crystal  symmetry  system  observed  functional  calculated lowest direct band-gap energy E_dir [eV]
GaScY2O6  R-3  -  -  r²SCAN  5.186
CaSiP2O8  C2/c  -3.6% uniaxial strain along [001]  -  HSE06  8.004
Sn3SSe5  Cm  -  Sn3SSe5 (alloy, P-3m1): optical gap = 1.41 eV (300 K, piezoreflectance)  HSE06+D3(BJ)  1.377
Sn4LiKBr10  I422  -  -  HSE06@PBE  3.234
cubic perovskite TiBaO3  -  at 16 GPa  TiBaO3 (Pm-3m) at ambient pressure: band gap = 3.41 eV (thermal gap from high-temperature equilibrium conductivity (above 600 C), conductivity minimum vs PO2)  GW (G0W0 from PBEsol)  3.389
ordered Si0.5Ge0.5O2  P2_1/c  -  -  PBEsol  2.980
Sc2GeO5  C2/c  -1% uniaxial strain along [010]  -  DD-r²SCANH  7.585
GeBrF3  Cmc21  at 3 GPa  -  HSE06+D3  5.165